First-principles data

Formula, Space group, System, Theory, Remark, Result, lab value
CdMg2S2Se, "Cmc2_1, no. 36", (100) slab, r2SCAN+rVV10, -, γ_surf 0.58 J/m², -
La2HfN3, Immm, -, DFT (r2SCAN), -, magnetization M 0.00 μB per atom, -
Ag2Y2Zn, "Immm, no. 71", (011) slab, r2SCAN+rVV10, -, workfunction 3.15 eV, -
Zr2GeN, P63/mmc, interstitial B, DFT (r2SCAN), -, binding energy of an extra boron atom to the host lattice -0.10 eV; change in cell volume induced by one extra boron atom 1.6 Å^3; change in total magnetization of the cell upon insertion of one B atom 0.00 μB, -
Pt2YZn3, "P6/mmm, no. 191", (30-31) slab, DFT (r2SCAN), -, workfunction 3.90 eV, -
Li4MnO12W3, "P1, no. 1", -, r2SCAN+U, -, shear modulus 73 GPa; modulus of elasticity 180 GPa, -
AgCuInGaTe4, I-4, -, HSE06 with spin-orbit coupling, -, HSE06 direct–fundamental gap difference including SOC 0.00 eV; SOC-induced band gap narrowing (HSE06) 0.24 eV, -
C3Ti5V, "C2/m, no. 12", -, DFT (r2SCAN), -, mean atomic volume 12.8 Å³ per atom, -
fcc Au, -, -, DFT (r2SCAN), -, average energy of a set of vacancies 0.46 eV, -
F6OSn4, "P2_12_12_1, no. 19", (010) slab, DFT (r2SCAN), -, γ_surf 0.13 J/m², -
Nb8WMo7O32, Fmm2, -, r2SCAN+U, -, E_form -2.56 eV/atom, -
thortveitite-type O7Sc2Si2, -, -, r2SCAN+rVV10, -, conduction-band density of states effective mass 2.04 m_0; hole DOS mass 5.73 m_0; smallest splitting between the lowest and next conduction bands near the conduction band minimum 0.57 eV; m*_e along the lightest axis 1.84 m_0; maximum directional electron effective mass 2.56 m_0; abs(E_c↑ − E_c↓) 0.00 eV, -
BiLa3O6, "I2_13, no. 199", -, DFT (r2SCAN), -, bulk modulus B_0 101 GPa, -
BaMnSbF, P4/nmm, -, r2SCAN+rVV10, -, largest local moment 4.17 μB; magnetization 0.00 T; magnetic energy difference ΔE = E_other − E_FM (lowest-energy other order) -328 meV per magnetic atom, "ordered moment 3.66 μB (tetragonal ZrCuSiAs-type, for Mn, 4 K, neutron powder diffraction)"
BeCd8Mg4Te16Zn3, "I-4, no. 82", -, HSEsol, -, theoretical band gap 2.16 eV, -
Fe15SbTi16, "Fm-3m, no. 225", -, DFT (r2SCAN), -, E_form -0.22 eV/atom, -
O8SnZr3, "P2, no. 3", -, hybrid DFT (HSE06), -, theoretical direct gap E_g^dir 5.35 eV, -
La16Cu15ZnSb32, I-42m, -, DFT (r2SCAN), -, bulk modulus B_0 70 GPa, -
Ni4Sc3Y, "R-3m, no. 166", -, DFT (r2SCAN), -, shear modulus 35 GPa; modulus of elasticity 93 GPa, -
Cd2S4Si, "I-4, no. 82", (110) slab, DFT (r2SCAN), -, ionisation energy 6.69 eV, -
Nd3TaO4Cl6, P63/m, -, hybrid DFT (HSE06), 4f levels left out, theoretical direct gap E_g^dir 5.12 eV, -
AuGa3(NO2)4(NO3)16, C2, -, hybrid DFT (HSE06), -, theoretical band gap 3.62 eV, -
Y2Ni7, R-3m, -, DFT (r2SCAN), -, mass per unit volume 7.86 g/cm³; decomposition energy (negative if stable) -2 meV atom⁻¹; cohesion energy 4.87 eV/atom; electronic density of states at the Fermi level N(E_F) 0.76 per eV per atom, -
MoN2, "P-6m2, no. 187", -, r2SCANh, -, magnetization M 0.00 μB per atom, -